Computed values

With HSE06, we obtain for A-type Gd2O3 (remark: doubtful: the k-points may have missed a band edge, or a crossing of bands) a theoretical band gap of 5.53 eV. As measured, Gd2O3 (Ia-3) has a band gap of 5.3 eV (approximate).
With PET-OMat-S (machine-learned potential), we obtain for the Co-Ni-Ag-Al compound CoNi6AgAl8 in Cmmm a bulk modulus B0 of 150 GPa.
With PBEsol, we obtain for LaPt3 in Pm-3m an atomic volume of 18.1 Å^3/atom. When LaPt3 (Pm-3m) is measured, the volume is 16.91 Å³/atom (diffraction).
With PET-OMAD-S (machine-learned potential), we obtain for Sc3Zn4Si2 (scandium zinc silicide) in P-62m a GH of 63.92 GPa, a Young's modulus (Voigt–Reuss–Hill average) of 157.2 GPa, an elastic modulus C11 of 164.1 GPa, an elastic modulus C12 of 54.08 GPa, an elastic modulus C13 of 67.13 GPa and an elastic modulus C33 of 167.8 GPa.
With v2-sregTM, we obtain for CrNbO3 (chromium niobium oxide) in R-3c a DOS near EF (about ±0.2 eV) of 0.568 states/eV per atom, a spin polarisation near the Fermi level of 69.69 % and a largest local magnetic moment (spin contribution) of 3.868 μB.
With HSE06, we obtain for the Gd-Li-Au compound GdLi2Au3 in P4/mmm a DOS near EF (about ±0.2 eV) of 0.354 states/eV per atom, a spin polarisation near the Fermi level of 11.55 % and a largest local magnetic moment (spin contribution) of 7.184 μB.
Calculations on Hf4TiPt3 in Cmmm with LAK yield a DOS near EF (about ±0.2 eV) of 1.229 states/eV per atom.
With HISS+SOC, we obtain for Hf4MoGa in P4/mcc a theoretical band gap of 0.00 eV.
With r2SCAN, we obtain for Al8Co2Ni2W3Ru in Fmmm a DOS near EF (about ±0.4 eV) of 0.607 states/eV per atom.
With r2SCAN, we obtain for ZrNbSi2Bi2 in P4mm an atomic volume of 20.6 Å^3/atom.
With PBEsol, we obtain for ReMoO6 in P4/mmm an E_f of -1.82 eV atom⁻¹.
Calculations on the La-Zn-Ga compound LaZn4Ga2 in Cmmm (under 5 GPa pressure) with HSE06 yield a bulk modulus B0 of 95 GPa.
With r2SCAN, we obtain for the Ta-Ni-Al compound TaNi2Al3 in P4/mmm a DOS near EF (about ±0.2 eV) of 0.365 states/eV per atom.
With rev-vdW-DF2, we obtain for ordered As2S1.5Te1.5 in Cm an E_f of -0.08 eV atom⁻¹.
Calculations on Cr3Ge (chromium germanide) in Fm-3m with r2SCAN yield a DOS near EF (about ±0.2 eV) of 0.627 states/eV per atom, an avg. Fermi velocity vF of 2.397 10⁵ m/s, a spin polarisation near the Fermi level of -97.56 %, a largest local magnetic moment (spin contribution) of 2.851 μB and a μ_orb of the most magnetic element of -0.003 μB.
Calculations on Cd2ZnS3 (cadmium zinc sulfide) in I4/mmm with vdW-DF-C09 (remark: doubtful: it includes the strain energy of another functional's geometry) yield an E_f of -0.70 eV atom⁻¹.